Calculated properties

We ran r2SCAN on tetragonal TiSnPb2O6 [#123] and found that its volume per atom is 12.9 Å³/atom.

We ran Tersoff (force field) on GeSi3 [P-4m2] (+2% biaxial strain in the (100) plane) (remark: without LO-TO splitting) and found that its maximum zone-center phonon frequency (no LO-TO splitting) is 506 cm⁻¹. In the lab, Si0.75Ge0.25 (diamond-type random alloy, Fd-3m) shows a highest zone-centre phonon of 502 cm⁻¹ (film, 300 K, Raman scattering).

When monoclinic ordered GeS0.25Se0.25Te0.5 [#6] (-0.5% (010) biaxial strain) is calculated with PBEsol (remark: doubtful: the gap is so narrow that the bands may be crossed or inverted), the calculated smallest valence-to-conduction band gap at the same k-point is 0.222 eV.

We ran rev-vdW-DF2 on Fe [Fm-3m] (remark: doubtful) and found that its electronic density of states near the Fermi level (within about 0.2 eV) is 1.644 states/eV per atom and its mean carrier speed at the Fermi energy is 3.726 10⁵ m/s.

We ran PBEsol on tetragonal CoFeMn2V2Ti2 [#99] (-2% [001] uniaxial strain) and found that its average strain perpendicular to the loading direction is 0.499 %.

When monoclinic B2NAs [#12] (-2% (001) biaxial strain) is calculated with rVV10, the volume per atom is 10.9 Å³/atom.

When NbTaC2 [P4/mmm] (on the lattice of ZrTaC2) is calculated with r2SCAN, the Debye characteristic temperature from elastic data is 610.5 K.

We ran r2SCAN on orthorhombic Nb3Ta2C2N3 [#38] (+3.6% (001) biaxial strain) and found that its volume per atom is 11.7 Å³/atom.

We ran PET-OMAD-S (machine-learned potential) on SnSi3 [P3m1] and found that its lowest zone-centre optic mode frequency (negative when imaginary) is 62.88 cm⁻¹.

When trigonal PtPdTe2 [#164] (+1.2% [1-100] uniaxial strain) is calculated with PBEsol, the average strain perpendicular to the loading direction is -0.499 %.

We ran rev-vdW-DF2 on hexagonal NbTiSe4 [#187] and found that its volume per atom is 21.4 Å³/atom.

We ran r²SCAN+rVV10 on NiAs-type nickel bismuthide [#194] and found that its electronic density of states near the Fermi level (within about 0.2 eV) is 0.593 states/eV per atom and its mean carrier speed at the Fermi energy is 6.339 10⁵ m/s.